At the PET-OMat-S (machine-learned potential) level, Bi2RuFeO6 in R3 shows a volume of 13.2 Å³ per atom.
At the PBE level, Pr5V2As6 in Pbam shows a volume of 25.3 Å³ per atom.
At the PBEsol level, ZrTa6C7 in R-3m (+1% uniaxial strain along [0001]) shows a volume of 11.2 Å³ per atom.
According to r2SCAN, rhombohedral LaAlO3 has a volume of 10.9 Å³ per atom. When LaAlO3 (R-3c) is measured, the volume is 10.85 Å³/atom (diffraction).
At the rigid-ion Morse (force field) level, GeSiO4 in P-3m1 shows a volume of 18.9 Å³ per atom.
According to PET-OMAD-S (machine-learned potential), tetragonal PbTiO3 has a volume of 12.6 Å³ per atom. Experiment gives it a volume of 12.67 Å³/atom (158 K, diffraction).
According to MEAM (force field), NiPt in R-3m (+1.2% uniaxial strain along [0001]) has a volume of 13.3 Å³ per atom.
According to PET-OMat-S (machine-learned potential), Fe2CoNiB2 in Pma2 (+1.5% biaxial strain in the (001) plane) has a volume of 9.0 Å³ per atom.
According to PBEsol, Ba2AlTaO6 in P4/mmm has a volume of 12.7 Å³ per atom.
According to EAM (force field), Fe4Ni in Fmmm (-2% biaxial strain in the (001) plane) has a volume of 11.4 Å³ per atom.
At the LDA level, WAg in Pm-3m (at 2 GPa) shows a volume of 15.6 Å³ per atom.
According to PBEsol, MgSiO3 in Imm2 (started as Cm) has a volume of 8.7 Å³ per atom. Experiment gives MgSiO3 (Pbca) a volume of 10.42 Å³/atom (diffraction).
According to LDA, B2 NiAl has a volume of 11.2 Å³ per atom. As measured, NiAl (Pm-3m) has a volume of 11.96 Å³/atom (diffraction).
According to PBE+U, RbK2Fe2O4 in Fdd2 has a volume of 17.4 Å³ per atom.
At the PBE level, CoPd in P4/mmm shows a volume of 13.4 Å³ per atom.
According to PBE+U, rutile-type VF2 (-1% biaxial strain in the (001) plane) has a volume of 13.1 Å³ per atom. Measurements on unstrained VF2 (P42/mnm) find a volume of 12.44 Å³/atom (diffraction).